Simulation summary

| Compound | Space group | System | experiment | Functional | Remark | Result |
|---|---|---|---|---|---|---|
| Mg₄NiRh | Cmmm, no. 65 | (010) biaxial strain, ε = -2% | - | r2SCAN | without LO-TO splitting | highest-frequency Γ mode without LO–TO splitting 329 cm⁻¹ |
| Cs₂PdBr₃Cl | Amm2, no. 38 | - | - | HSE06 | - | cell volume per atom 42.6 Å³ per atom |
| Li₃SbSe₂Te₂ | Cmm2, no. 35 | - | - | GAM | - | ΔE_f -0.49 eV/atom |
| L12 CrPd3 | Pm-3m | +2.25% shear strain between [110] and [001] | - | HSE06 | not the ground state | lowest ω_opt(Γ) (< 0 if imaginary) 128.7 cm⁻¹ |
| Y₃AlAs₄ | R3m, no. 160 | - | - | WC | - | harmonic mean of the directional hole effective masses 1.423 m0 |
| B₄PAs₂Sb | R3m, no. 160 | (112̄0) biaxial strain, ε = +0.5% | - | r2SCAN | without LO-TO splitting | highest-frequency Γ mode without LO–TO splitting 771 cm⁻¹ |
| AuInAt4 | I-4 | on the lattice of AgInAt4 | - | DD-RSH-CAM | - | computed direct band gap 2.262 eV |
| MgCdSe₂ | I4̄2d, no. 122 | - | - | r2SCAN | - | crystallographic density D_x 4.446 g/cc; mean nearest-neighbour distance 2.592 angstrom; lattice constant a 6.033 angstrom; unit-cell edge length c 12.09 angstrom; mean Se-site bond distance (CN = 4) 2.615 angstrom |
| Ca₂La₂Ir | P4/mmm, no. 123 | - | - | r2SCAN+rVV10 | - | cell volume per atom 36.7 Å³ per atom |
| pyrite-type PbO2 | Pa-3 | - | PbO2 (P42/mnm): highest zone-centre phonon = 653 cm⁻¹ (Raman) | LDA | without LO-TO splitting | highest-frequency Γ mode without LO–TO splitting 556 cm⁻¹ |
| SnPtS₄ | P3̄m1, no. 164 | - | - | optB88-vdW | - | harmonic mean of the directional hole effective masses 1.145 m0 |
| MgHfO₃ (magnesium hafnate) | C2/m, no. 12 | - | - | PBEsol | - | cell volume per atom 12.5 Å³ per atom |
| Ni₂In₃ | P3̄m1, no. 164 | - | - | PBEsol | - | lowest ω_opt(Γ) (< 0 if imaginary) 111.0 cm⁻¹ |
| BiGaO₃ | Pmc2₁, no. 26 | - | - | PBEsol | - | harmonic mean of the directional hole effective masses 1.094 m0; arithmetic mean of the Voigt and Reuss shear moduli 52.52 GPa; VRH Young's modulus 134.3 GPa; ν (Hill average) 0.278; isotropic aggregate V_P 4.491 km s⁻¹; v_t (polycrystal) 2.489 km s⁻¹ |
| BaYNi₂Si₂ | P4mm, no. 99 | - | - | vdW-DF3-opt2 | - | cell volume per atom 20.5 Å³ per atom |
| WRuCoNi | Pmmm, no. 47 | (001) biaxial strain, ε = +1% | - | r2SCAN | - | mean density of states in a window of roughly ±0.2 eV centred on E_F 0.634 states/eV per atom; mean carrier speed at the Fermi energy 3.579 10⁵ m/s; spin polarization around the Fermi energy 23.28 %; highest spin magnetic moment among all atomic sites 1.266 μ_B; strain energy E_s 3.396 meV/atom; direction-averaged in-plane stress σ_ip (positive for tension) 4.066 GPa |
| Sr6ZrO8 | Fm-3m | +3% uniaxial strain along [111] | - | PBEsol | without LO-TO splitting | highest-frequency Γ mode without LO–TO splitting 559 cm⁻¹ |
| AgBiOSe | P4/nmm, no. 129 | (110) biaxial strain, ε = -3% | unstrained AgBiOSe (P4/nmm): band gap = 0.96 eV (powder, optical characterization) | MN12-SX | - | computed VBM–CBM gap 1.13 eV |
| Li₄Pd₄Ge | I4/mmm, no. 139 | - | - | PBEsol | - | ΔE_f -0.46 eV/atom |
| NaGaGe | P6₃/mmc, no. 194 | - | - | r2SCAN | - | ΔE_f -0.22 eV/atom |
| CdAl₄As₄S | R3m, no. 160 | - | - | AM05 | - | electron effective mass m* 0.13 m0 |
| Ta₂WRu₂ | I4mm, no. 107 | - | - | r2SCAN | - | cell volume per atom 15.9 Å³ per atom |
| LaAu₂Zn₂ | I4/mmm, no. 139 | - | - | HSE06 | - | lowest ω_opt(Γ) (< 0 if imaginary) 56.70 cm⁻¹ |
| NaZnP | P-6m2 | - | - | MACE-MPA-0+D3(BJ) (machine-learned potential) | - | incompressibility 54 GPa |